Q: What does HSE06 give for SrSb₂O₆ [P6₃/mcm]?
A: The calculated bandgap energy is 4.69 eV.
Measurements on SrSb2O6 (P-31m) find a band gap of 5.0 eV (powder, optical).

Q: What does r2SCAN give for Fe3Co4Ga [P4/mmm]?
A: The local magnetic moment on Co is 1.70 Bohr magnetons and the local magnetic moment on Ga is -0.07 Bohr magnetons.

Q: What does r2SCAN give for ZrFe₄In [F4̄3m]?
A: The imaginary part of the interband dielectric function at 3 eV is 15 and the imaginary part of the interband dielectric function at 5 eV is 8.9.

Q: What does r2SCAN give for MoCo₂Zn [P4/mmm]?
A: The imaginary part of the interband dielectric function at 0.5 eV is 40, the imaginary part of the interband dielectric function at 0.75 eV is 29, the imaginary part of the interband dielectric function at 1 eV is 39, the imaginary part of the interband dielectric function at 1.25 eV is 34, the imaginary part of the interband dielectric function at 1.5 eV is 26 and the imaginary part of the interband dielectric function at 2 eV is 29.

Task: estimate the r2SCAN result for CsK3Mg2Sn2 [Pm].
Answer: calculated direct band gap 0.64 eV and bandgap calculated with spin–orbit coupling (SOC) 0.40 eV

Task: estimate the r2SCAN+rVV10 shifted to the HSE06 gap result for CsLiTiBr₆ [P312].
Answer: lowest photon energy with direct absorption coefficient α_dir ≥ 1 μm⁻¹ 2.86 eV, calculated optical absorption onset relative to E_g 0.01 eV, lowest photon energy with direct absorption coefficient α_dir ≥ 10 μm⁻¹ 2.93 eV, 589 nm absorption coefficient due to k-conserving transitions 0.00 per μm and ideal solar conversion efficiency of a 0.5 micron thick PV cell without phonon-assisted absorption 6.3 %

Q: What does r2SCAN give for SrRhPdSn₂ [I4̄m2]?
A: The volume is 23.4 Å3/atom.

Task: estimate the r2SCAN result for MgPdGa4 [Cmcm].
Answer: hyperbolic bandwidth 0.00 eV and average interband ε₂ between 800 and 2500 nm 63